DFT results

caesium silver indium chloride double perovskite / DFT (r2SCAN) / average volume per atom: 29 Å³/atom [experiment: volume 28.68 Å³/atom (213 K, diffraction)]
yttrium monoaluminate in #167, biaxially strained by +2.4% in the (0001) plane, cell otherwise fixed / hybrid DFT (HSE06) / computed min. direct gap: 6.541 eV / E_strained − E_unstrained: 19.24 meV atom⁻¹ / mean in-plane stress (negative in compression): 12.38 GPa
MgSiO3 in Ibam, +2.25% shear strain between [001] and [010] / DFT (r2SCAN) (remark: without LO-TO splitting) / highest Γ-point phonon frequency: 1123 cm-1 [experiment: unstrained MgSiO3 (R-3): highest zone-centre phonon 802 cm⁻¹ (powder, 293 K, Raman spectroscopy)]
CuHg₂BS₄ in #82, uniaxially strained by +0.75% along [100] / DFT-PBEsol / wavenumber of the lowest-lying optical phonon at the Brillouin zone centre (negative if imaginary): 34.50 cm-1
Cd₄MgSe₄Te in #44 / hybrid DFT (HSE06) / effective mass of electrons: 0.13 m₀
gallium(II) oxide in #44, uniaxially strained by +1% along [010], zero transverse strain / MACE-MPA-0 (machine-learned potential) / E_strained − E_unstrained: 0.614 meV atom⁻¹ / tension-positive uniaxial stress: 1.242 GPa
In₄TeSe₂S in #6 / r2SCAN+D3(BJ) / effective mass of electrons: 0.15 m₀
AgGaP2Se4S2 in C2 / PET-OMat-S+D3(BJ) (machine-learned potential) / heat of formation: -0.3 eV per atom
CaPdO₃ in #186 / DFT (r2SCAN) / computed bandgap: 1.9 eV
BaSrMgMoO₆ in #216 / DFT-PBEsol (remark: doubtful: the cell and its end members may not have kept one structure) / mixing energy relative to Ba₂MgMoO₆ and Sr₂MgMoO₆ in the Fm3̄m structure: 5.694 meV atom⁻¹
InGa₄Sb₅ in #160, (0001) biaxial strain, ε = -1.2% / hybrid DFT (HSE06) / average volume per atom: 30 Å³/atom
NiGeO₃ in #148 / r2SCAN+rVV10 / computed bandgap: 2.7 eV
Ge₄Se₃S in #6 / r2SCAN+rVV10 / highest Γ-point phonon frequency of the simulation cell: 298.8 cm-1 / mixing energy relative to GeSe and GeS in the Pnma structure: 4.398 meV atom⁻¹
AgZnIn₂ in #38 / optB88-vdW / N(E) within ~0.2 eV of EF: 0.335 states/eV per atom / ⟨vF⟩: 11.10 10⁵ m/s
RbPbIrH₆ in #156 / DFT (r2SCAN) / hole effective mass (harmonic mean over directions): 2.186 m₀
Ti₅NbC₂N₄ in #38 / hybrid DFT (HSE06) / N(E) within ~0.4 eV of EF: 0.323 states/eV per atom
SrPd₂GaP in #107 / DFT (r2SCAN) (remark: without LO-TO splitting) / highest Γ-point phonon frequency: 258 cm-1
NaAgF₂ in #194 / DFT (r2SCAN) / heat of formation: -2.1 eV per atom
Ba₃SrO₄ in #65 / DD-RSH-CAM / computed min. direct gap: 4.586 eV
Cs4BaSr3Bi4 in I-42m / hybrid DFT (HSE06) / average volume per atom: 52 Å³/atom
MgZnSe₂ in #33 / hybrid DFT (HSE06) / computed bandgap: 3.0 eV
LiAlC in #216 / MS2 / average volume per atom: 10 Å³/atom
GaAl3N2As2 in P3m1, on the lattice of GaAl3N2P2 / DFT-PBEsol / wavenumber of the lowest-lying optical phonon at the Brillouin zone centre (negative if imaginary): 36.98 cm-1
Ti2HgCl4 in C2/m, at 0.5 GPa / PET-OMAD-S+D3(BJ) (machine-learned potential) (remark: without LO-TO splitting) / highest Γ-point phonon frequency: 394 cm-1